Computed values

the (100) Ti2BN surface (No. 63) (4.7 Å film) was studied in HSE, where its calculated bandgap equals 0.00 eV.
Within HSE, t-VLaO4 is found to have a calculated bandgap of 4.65 eV. In the lab, VLaO4 (P21/c) shows an optical gap of 3.4 eV (roughly, from a Tauc plot that assumes an indirect gap, at room temperature, by diffuse reflectance, on a polycrystal).
A (11-20)-oriented slab of ZnBeS2 (about 7 Å thick ({110} on the underlying cubic axes)) was studied in r2SCAN+rVV10, where its calculated bandgap equals 3.56 eV.
Within HSE06+D3(BJ), an ultrathin sheet of Pt3Se4Te2 (No. 8) (1 layer) is found to have a calculated bandgap of 1.47 eV.
Within PBEsol+DMFT, ZrCoNiZn (I-4m2) is found to have a calculated bandgap of 0.00 eV.
The (111) surface of VCr (Fd-3m) (16.6 Å film) was studied in optB86b-vdW, where its calculated bandgap equals 0.00 eV.
Co3Ti2Mg (No. 123) was studied in r²SCAN, where its calculated bandgap equals 0.00 eV.
Within HISS, the (11-20) surface of CuCoS2 (R-3m) (8.3 Å film) is found to have a calculated bandgap of 1.69 eV.
The (100) surface of Ca6GaAl (I4/mmm) (7.9 Å film) was studied in HSE, where its calculated bandgap equals 0.00 eV.
SrCaAuAsO6 (Cm) was studied in HSE, where its calculated bandgap equals 3.40 eV.
ZrS3 (No. 11) was studied in r2SCAN+D3(BJ), where its calculated bandgap equals 1.45 eV. Experiment gives it an optical gap of 2.0 eV (rounded literature value).
Within HISS, the (110) surface of FePt5Zn4 (P4/mmm) (6.0 Å film) is found to have a calculated bandgap of 0.00 eV.
An ultrathin sheet of ScOI (No. 12) (2 layers) was studied in r2SCAN+D3(BJ), where its calculated bandgap equals 2.31 eV.
Within HSE, the (110) In2KClBr2 surface (No. 139) (12.9 Å film) is found to have a calculated bandgap of 2.90 eV.
Within HSE, the (100) Zn2WTi5 surface (No. 139) (4.5 Å film) is found to have a calculated bandgap of 0.00 eV.
Within rSCAN, Au3TaSe3S (R3m) is found to have a calculated bandgap of 0.59 eV.
the (100) FeNaF3 surface (No. 62) (11.3 Å film) was studied in HSE, where its calculated bandgap equals 3.25 eV.
SnTi5 (No. 65) was studied in HSE, where its calculated bandgap equals 0.00 eV.
The (010) surface of Y3RhPd2InSn2 (Amm2) (6.6 Å film) was studied in SOGGA, where its calculated bandgap equals 0.00 eV.
Within HSE, the (110) TaZrHf2Si2 surface (No. 42) (6.7 Å film) is found to have a calculated bandgap of 0.00 eV.
Within AM05, Sc2GeO5 (No. 15) is found to have a calculated bandgap of 4.32 eV.
the (001) Y6Mg2C surface (No. 12) (22.7 Å film) was studied in GGA-PBEsol, where its calculated bandgap equals 0.00 eV.
Within HISS, MnMoSc2 (No. 99) is found to have a calculated bandgap of 0.00 eV.
Within rev-vdW-DF2, the (100) surface of Hf2IrSi2 (P4/mbm) (12.4 Å film) is found to have a calculated bandgap of 0.00 eV.